DFT results

r2SCAN gives GeSnS4 (I-4) a m_e* of 0.42 m0.
r2SCAN predicts that forsterite (Mg2SiO4) (+0.8% uniaxial strain along [100]) has a m_e* of 0.42 m0.
LDA predicts that ScGa2AlS6 (R3) has a m_e* of 0.46 m0.
revPBE gives KAg3O2 (P-3m1) a m_e* of 1.57 m0.
PBEsol gives InLi7O4 (C2/m) a m_e* of 0.69 m0.
LDA gives Cs6OCl4 (R-3c) (+2% uniaxial strain along [0001]) a m_e* of 0.36 m0.
PBEsol predicts that Sc2InAlN4 (P3m1) has a m_e* of 0.25 m0.
GLLB-SC gives Bi2O2Se (I4/mmm) a m_e* of 0.21 m0. When it is measured, the electron mass is 0.37 m_e (along c).
r2SCAN+rVV10 gives BaO (P4/nmm) (on the lattice of PbO) a m_e* of 0.53 m0. In experiments on unstrained BaO (phase not stated), the electron mass is 0.86 m_e (500 to 700 K, polaron, Hall mobility).
PBEsol predicts that a sheet of WMoO6 (-1% uniaxial strain in its plane, at right angles to a shortest lattice vector) has a m_e* of 0.44 m0.
r2SCAN+D3(BJ) gives WMo3S6Se2 (Pm) (remark: doubtful) a m_e* of 0.70 m0.
PBE gives KLaZr2O6 (I-42m) (+4.5% biaxial strain in the (100) plane) a m_e* of 1.34 m0.
LDA gives YGa2Al3N6 (P3m1) a m_e* of 0.27 m0.
PBE predicts that HfZrO4 (I41/a) (+1.5% uniaxial strain along [001]) has a m_e* of 0.90 m0.
PBE gives a sheet of MoS2 (+1.2% biaxial strain in its plane) a m_e* of 0.42 m0.
PBE predicts that Cu2InAlS4 (P-3m1) has a m_e* of 0.35 m0.
r2SCAN gives Ba2ZrTiO6 (Fm-3m) (at 7.5 GPa) a m_e* of 0.63 m0.
r2SCAN gives Mg2PCl (R3m) a m_e* of 0.26 m0.
PBEsol gives GaAl5P2Sb4 (Cm) (+3% uniaxial strain along [010]) a m_e* of 0.28 m0.
PBE predicts that TiWO5 (Pmc21) (-2% biaxial strain in the (001) plane) (remark: doubtful) has a m_e* of 1.00 m0.
PBE gives ScGaAlN3 (Imm2) a m_e* of 0.51 m0.
PBE predicts that 8H-SiC (P63mc) (+1.5% biaxial strain in the (0001) plane) has a m_e* of 0.39 m0. In the lab, unstrained SiC (α, P63mc) shows an electron mass of 0.6 m_e (averaged effective mass).
PBE gives Ba3Zr2SnO9 (P-3m1) a m_e* of 0.85 m0.
PBE predicts that edgarbaileyite (Hg6Si2O7) (-1% uniaxial strain along [010]) has a m_e* of 0.60 m0.
LAK predicts that Sr2InTaO6 (I4/m) has a m_e* of 0.68 m0.
PBEsol gives Ga5AlP4As2 (Cm) (remark: doubtful) a m_e* of 0.15 m0.
MS2 predicts that AuAlF4 (Cmmm) (on the lattice of AgAlF4) has a m_e* of 0.67 m0.
optB88-vdW gives MgZn5O6 (P31m) (-1.5% biaxial strain in the (0001) plane) a m_e* of 0.19 m0.
vdW-DF gives WMoSe4 (P-6m2) (-1.6% biaxial strain in the (0001) plane) a m_e* of 0.49 m0.
r2SCAN+rVV10 gives InGa2N3 (P63/mcm) a m_e* of 0.15 m0.
LDA predicts that HfZrGeSiO8 (I-4) has a m_e* of 1.54 m0.
PBEsol predicts that SiGe5N8 (Cc) (-2.4% biaxial strain in the (001) plane, other dimensions held) has a m_e* of 0.32 m0.